[LDA] double perovskite MgLa2GeO6, at 15 GPa: cell volume per atom = 10.6 A^3/atom
[PET-OMat-S (machine-learned potential)] SrPbCu2As2 (P-3m1): cell volume per atom = 22.3 A^3/atom
[LDA] fcc elemental ruthenium: cell volume per atom = 13.1 A^3/atom [experiment: Ru (P63/mmc): volume 13.57 Å³/atom (diffraction)]
[HSE06] B2 PdAl (Pm-3m): cell volume per atom = 14.2 A^3/atom
[PET-OMAD-S (machine-learned potential)] BeZn3SeTe3 (No. 8): cell volume per atom = 25.1 A^3/atom
[PET-OMAD-S (machine-learned potential)] luzonite-type In0.25Ga0.75N: cell volume per atom = 12.3 A^3/atom
[rVV10] ordered P2Se0.75S0.25 (No. 1): cell volume per atom = 23.8 A^3/atom
[HSE06] CaNiSn2Ge (calcium nickel tin germanide) (No. 107): cell volume per atom = 21.7 A^3/atom
[rVV10] HfWS2Te2 (No. 156): cell volume per atom = 24.3 A^3/atom
[r2SCAN+SOC] Li-Mg-La-Pd compound LiMgLaPd2 (No. 119), +0.8% uniaxial strain along [100]: cell volume per atom = 20.5 A^3/atom
[r²SCAN] Y-Ag-Ga compound YAg2Ga2 (No. 69): cell volume per atom = 19.6 A^3/atom
[WC] MgCd2SSe2 (No. 156): cell volume per atom = 20.8 A^3/atom
[PBEsol] BaRh2In (R-3m): cell volume per atom = 25.1 A^3/atom
[HSE06] Cd2SnPbPSb3 (No. 1): cell volume per atom = 33.0 A^3/atom
[vdW-DF2] ZrTaC (zirconium tantalum carbide) (No. 11): cell volume per atom = 16.2 A^3/atom
[PET-OMat-S (machine-learned potential)] Mg2HgZn3Te6 (P3m1): cell volume per atom = 32.4 A^3/atom
[HSEsol+SOC] HfTaNbIr (F-43m): cell volume per atom = 16.9 A^3/atom
[r²SCAN] Sr2Ag2Se3 (C2/m): cell volume per atom = 25.9 A^3/atom
[r²SCAN] Au3Hg2In3Te8 (gold mercury indium telluride) (No. 81): cell volume per atom = 33.9 A^3/atom
[HSEsol] OsAlO4 (osmium aluminum oxide) (No. 14) (remark: doubtful): cell volume per atom = 9.6 A^3/atom
[PBEsol] CsBaCl3 (cesium barium chloride) (No. 127): cell volume per atom = 38.6 A^3/atom
[r²SCAN] Zr-Ti-Cu-Cd compound ZrTi2CuCd2 (No. 139): cell volume per atom = 18.2 A^3/atom
[PBEsol] Na2TlNbO4 (I-42m), -3% biaxial strain in the (001) plane: cell volume per atom = 16.5 A^3/atom
[r2SCAN+rVV10] Ba2SrSiCl2 (No. 71): cell volume per atom = 33.6 A^3/atom
[MACE-MPA-0+D3(BJ) (machine-learned potential)] NdHI2 (No. 194): cell volume per atom = 27.7 A^3/atom
[PET-OMat-S (machine-learned potential)] InAl3As2P2 (P3m1): cell volume per atom = 23.5 A^3/atom
[HSE06] Mg3BeP2O (No. 123): cell volume per atom = 17.1 A^3/atom
[PET-OMAD-S+D3(BJ) (machine-learned potential)] Hf2GeN4 (No. 122), -1.2% uniaxial strain along [001]: cell volume per atom = 12.2 A^3/atom
[LDA] CuAuCdGeTe4 (No. 82): cell volume per atom = 28.3 A^3/atom
[PBEsol] BaLa2HfO6 (R3): cell volume per atom = 16.5 A^3/atom
[r2SCAN+D3(BJ)-ATM] CdGa4P4Se (R3m): cell volume per atom = 21.4 A^3/atom
[HSE06] Zr-Ir-Ga compound Zr3IrGa5 (No. 189): cell volume per atom = 17.3 A^3/atom